DFT results

We ran HSE06 on SnSi5(010) [No. 44] (H-passivated thin film, t = 17.8 Å) and found that its ionization energy is 4.6 eV. We ran AM05 on gamma′-Fe4C and found that its theoretical energy gap is 0.0 eV. When a W(V) center in VPt3 [No. 221] (substituted fraction x = 1/8) is calculated with PBE, the DOS within ~0.4 eV of EF is 1.024 states/eV per atom, the spin polarisation near the Fermi level is 67.73 %, the cell spin magnetic moment is 10.78 μB and the largest on-site spin moment is 1.597 μB. We ran rev-vdW-DF2 on a neutral Vac(Se) center (site 1 of 3) in ordered NbS0.5Se1.5 [No. 156] (supercell size: 24 atoms, reference: pure elements) (remark: doubtful: it includes the strain energy of another functional's geometry) and found that its formation energy E_f is 2.3 eV. When a N(O) center (site 6 of 6) in ordered Hf0.25Zr0.75O2 [No. 25] (substituted fraction x = 1/16) is calculated with PBE, the cell spin magnetic moment is 1 μB and the largest on-site spin moment is 0.518 μB. When an As(Ge) center in GeSi5 [No. 2] (substituted fraction x = 1/4) is calculated with optB88-vdW, the theoretical maximum bandgap in the neighbourhood of the Fermi energy is 0.516 eV and the theoretical energy of the lowest unoccupied state relative to the highest occupied state is 0.000 eV. We ran SevenNet-l3i5 (machine-learned potential) on a neutral Lu(i) center in LaY2LuO6 [No. 156] (supercell size: 30 atoms, reference: pure elements) and found that its formation energy E_f is 3.3 eV. We ran PBE+D3(BJ) on a sheet of NaTiWO4 [P3m1] (2 layers) and found that its magnetization M is 0.1 Bohr magnetons per atom. When the (11-20) surface of CdZnO2 [R3m] (6.6 Å film) is calculated with LDA, the ionization energy is 6.0 eV. When Ba6SiGeO10 [No. 121] is calculated with rigid-ion Morse (force field), the G_VRH is 35.45 GPa, the VRH Young's modulus is 89.16 GPa, the highest zone-center phonon frequency of the computed cell is 892.5 cm⁻¹, the Ba3GeO5–Ba3SiO5 mixing energy (I4/mcm endmembers as reference) is 2.151 meV atom⁻¹, the Voigt-Reuss-Hill Poisson ratio ν_VRH is 0.258 and the aggregate compressional wave velocity VP is 4.335 km/s. We ran LDA on Ta3W5 [Pmmm] and found that its DOS within ~0.4 eV of EF is 0.516 states/eV per atom. When CdCl2 (cadmium dichloride) [No. 166] is calculated with HSE06, the theoretical energy gap is 4.9 eV. Measurements on CdCl2 (R-3m) find a band gap of 6.4 eV (single crystal, near-normal-incidence reflectance). We ran PBEsol on Mn2NbVO7 [No. 8] and found that its average distance between V and its 4 nearest neighbours is 1.746 Å and its average distance between Nb and its 4 nearest neighbours is 1.873 Å. When a Pt(Cu) center in LiBeIrCu [No. 216] (substituted fraction x = 1/8) is calculated with r2SCAN, the length of lattice vector a is 5.570 Å, the mean dopant–neighbour distance over the 8 closest atoms is 2.410 Å and the ΔV_atom/V_atom is 1.090 %. When WGeSi(110) [No. 107] (thickness t = 11.5 Å) is calculated with PBE (remark: doubtful: it includes the strain energy of another functional's geometry), the surface formation energy is 2.0 J m⁻². When PdInSn [P3m1] is calculated with WC, the DOS within ~0.4 eV of EF is 0.409 states/eV per atom. We ran PBEsol+D3(BJ) on the (010) surface of In3P2Sb [Imm2] (19.3 Å film) and found that its theoretical direct gap Eg,dir is 0.458 eV. When a Se(Sb) center in NaSnSb [No. 186] (substituted fraction x = 1/8) is calculated with HSE06 (remark: doubtful: the moment doesn't fit the electron count, so bands are partly filled on this k-mesh), the theoretical energy of the lowest unoccupied state relative to the highest occupied state is 0.000 eV, the cell spin magnetic moment is 0.500 μB and the largest on-site spin moment is 0.048 μB. When ordered Li2S0.5Se0.5(11-20) [No. 166] (thickness t = 8.3 Å) is calculated with PBE, the mean nearest-neighbour (NN) spacing is 2.443 Å, the film thickness (nucleus to nucleus) is 6.389 Å and the shortest interatomic distance is 2.381 Å. When tetragonal lanthanum orthoniobate is calculated with PBEsol, the length of lattice vector a is 5.373 Å, the length of lattice vector c is 11.51 Å, the density is 5.915 g/cm3, the mean nearest-neighbour (NN) spacing is 1.970 Å and the shortest interatomic distance is 1.867 Å. Experiment gives LaNbO4 (monoclinic, C2/c) a density of 5.906 g/cm³ (powder, X-ray density, XRD unit cell). When a neutral Vac(Pb) center (site 1 of 2) in PbI2 (plumbous iodide) [No. 186] (supercell size: 36 atoms, chemical potential limit: Pb-rich) is calculated with PBE+D3(BJ), the formation energy E_f is 3.5 eV. When a neutral Sn(Pb) center in PbSnTe2 [No. 166] (supercell size: 28 atoms, reference: pure elements) is calculated with PET-OMat-S (machine-learned potential), the formation energy E_f is 0.2 eV. We ran PBEsol on rock-salt lithium chloride(001) (thickness t = 12.8 Å) and found that its mean nearest-neighbour (NN) spacing is 2.498 Å and its film thickness (nucleus to nucleus) is 10.29 Å. We ran HSE03 on a sheet of 1T-SnSe2 [P-3m1] (1 layer) and found that its ionization energy is 6.4 eV.